## AgAu3S2 (space group R-3m)
HSE06, on the structure from r2SCAN+rVV10 results
electronic permittivity in HSE06: 7.15

## Ni(CN)₂ (space group Fmm2)
HSE06, on the structure from r2SCAN results
electronic permittivity in HSE06: 2.97

## LuNbN₂ (space group P6₃/mmc)
HSE06, on the structure from r2SCAN results
electronic permittivity in HSE06: 16.04

## KLiZn(N₃)₄ (space group I222)
HSE06, on the structure from r2SCAN results
electronic permittivity in HSE06: 2.23

## KReO₄ (space group I4₁/a)
HSE06, on the structure from r2SCAN results
electronic permittivity in HSE06: 2.59

## Ca7Hg5O6Br12 (space group Pm)
HSE06, on the structure from r2SCAN+rVV10 results
electronic permittivity in HSE06: 3.59

## berlinite (AlPO4) (space group P3121)
HSE06, on the structure from r2SCAN+rVV10 results
electronic permittivity in HSE06: 2.32
observed: electronic permittivity 2.32 (in the basal plane, optical value quoted from Weber's handbook)

## CsClF (space group I4/mmm)
HSE06, on the structure from r2SCAN results
electronic permittivity in HSE06: 2.52

## Sr₂ZnO₂Cl₂ (space group I4/mmm)
HSE06, on the structure from r2SCAN+rVV10 results
electronic permittivity in HSE06: 3.43

## LiInSe₂ (space group R3̄m)
HSE06, on the structure from r2SCAN+rVV10 results
electronic permittivity in HSE06: 7.27

## K₂Sn(BO₃)₂ (space group R3̄m)
HSE06, on the structure from r2SCAN results
electronic permittivity in HSE06: 2.74

## ScOI (space group Pmmn)
HSE06, on the structure from r2SCAN+D4 results
electronic permittivity in HSE06: 4.24